Simulation summary

crystal  symmetry  system  method  result  experimental value
B2 RuAl  Pm-3m  +1.5% biaxial strain in the (111) plane  DFT-PBEsol  lattice parameter a 2.997 Å; ρ 7.902 g/cm³; average nearest-neighbor distance 2.554 Å; minimum first-shell coordination distance d_min of Al 2.554 Å; longest Al–neighbour distance in the first coordination sphere 2.609 Å; ε_⊥ (normal to the (111) plane) -0.889 %  unstrained RuAl (Pm-3m): a = 2.992 Å (quoted from Fleischer et al.); unstrained RuAl (B2, Pm-3m): density = 7.95 g/cm³
Fe3O4  No. 227  at 8 GPa  DFT-PBEsol  lattice parameter a 8.157 Å; ρ 5.667 g/cm³; average nearest-neighbor distance 1.879 Å  Fe3O4 (magnetite, Fd-3m) at ambient pressure: density = 5.2 g/cm³ (synthetic); Fe3O4 (spinel, Fd-3m) at ambient pressure: a = 8.39 Å (298 K)
PbCsClI2  No. 123  -  DFT-PBE  lattice parameter a 6.451 Å; lattice parameter c 5.686 Å; ρ 4.417 g/cm³; average nearest-neighbor distance 3.287 Å  -
ordered Hf0.375Zr0.625N  No. 187  -1.5% uniaxial strain along [0001]  DFT-r2SCAN  lattice parameter a 3.175 Å; lattice parameter c 21.52 Å; ρ 9.754 g/cm³; average nearest-neighbor distance 2.267 Å; minimum first-shell coordination distance d_min of Hf 2.256 Å; longest Hf–neighbour distance in the first coordination sphere 2.258 Å  -
TiVO4  Pmc21  -  DFT-PBE  lattice parameter a 3.808 Å; cell length b 8.798 Å; lattice parameter c 5.909 Å; ρ 2.731 g/cm³; average nearest-neighbor distance 1.825 Å; minimum first-shell coordination distance d_min of O 1.746 Å  -
GeSb2S4  No. 119  -  DFT-PBE  lattice parameter a 5.496 Å; lattice parameter c 10.89 Å; ρ 4.486 g/cm³; average nearest-neighbor distance 2.722 Å  -
MnFe2Ni9  Cmmm  -  DFT-PBE  lattice parameter a 5.028 Å; cell length b 15.07 Å; lattice parameter c 3.552 Å; ρ 8.574 g/cm³; average nearest-neighbor distance 2.495 Å; minimum first-shell coordination distance d_min of Fe 2.493 Å  -
Hf2SnPbO6  No. 123  at 9 GPa  DFT-PBEsol  lattice parameter a 4.040 Å; lattice parameter c 8.080 Å; ρ 9.809 g/cm³; average nearest-neighbor distance 2.185 Å; minimum first-shell coordination distance d_min of Sn 2.849 Å; longest Sn–neighbour distance in the first coordination sphere 2.857 Å  -